{"compound": "Ba2La8Al2As2O3", "space_group": "I4/mmm", "method": "r2SCAN+rVV10", "surface energy for the energetically favored orientation and termination [J/m^2]": 0.44, "work function Φ for the most stable facet and termination [eV]": 2.32}
{"compound": "Pd4Ag4Au", "space_group": "I4/mmm", "method": "r²SCAN", "volume [Å3/atom]": 16.1}
{"compound": "Tl2WO4", "space_group": "P-1", "system": "(11-1) surface plane", "method": "r2SCAN+rVV10", "surface formation energy [J/m^2]": 0.44}
{"compound": "Li3LaPt2In2", "space_group": "R-3m", "method": "r²SCAN", "magnetic moment per atom [Bohr magnetons per atom]": 0.00}
{"compound": "Sb2SeS2", "space_group": "Pnma", "method": "r2SCAN+rVV10", "computed direct band gap [eV]": 1.35, "lab value": "Sb2SeS2 (alloy, Pnma): band gap = 1.42 eV (film, optical transmission)"}
{"compound": "Ca2Cu6Pt7AuO24", "space_group": "P-1", "method": "HSE06", "heat of formation [eV per atom]": -0.73}
{"compound": "NdTbGaAlO6", "space_group": "P-1", "method": "r²SCAN", "static dielectric constant ε0": 18.6}
{"compound": "CsPb2Nb3O10", "space_group": "Pmc21", "method": "HSEsol", "volume [Å3/atom]": 14.8}
{"compound": "Zn11Fe6Ti6O32", "space_group": "R32", "system": "element: Zn, temperature: 1200, vacancies: 0", "method": "PET-OMat, by classical dynamics", "remark": "an upper limit", "log10 of the Zn tracer diffusivity (or its upper bound) at 1200 K in the defect-free crystal from universal MLIP molecular dynamics [cm²/s]": -7.52, "universal-MLIP MD log₁₀(σ) for Zn ion conduction in the defect-free lattice at T = 1200 K (value or upper bound) [S/cm]": -2.49}
{"compound": "ZnAlON", "space_group": "P41", "method": "r²SCAN", "volume [Å3/atom]": 11.6}
{"compound": "MoTeF10", "space_group": "P21", "method": "evGW0 from r2SCAN", "minimum direct band gap (evGW0) [eV]": 6.40}
{"compound": "Sr7Zn5Si5", "space_group": "P-6m2", "method": "r2SCAN+rVV10", "weighted surface energy of the Wulff shape [J/m^2]": 0.79, "surface area fraction of the dominant form on the equilibrium crystal shape [%]": 45, "flatness of the Wulff construction": 1.71, "elongation ratio of the Wulff shape": 1, "ECS sphericity": 0.88, "energy of formation of a 5 nm nanocrystal [eV per atom]": -0.275}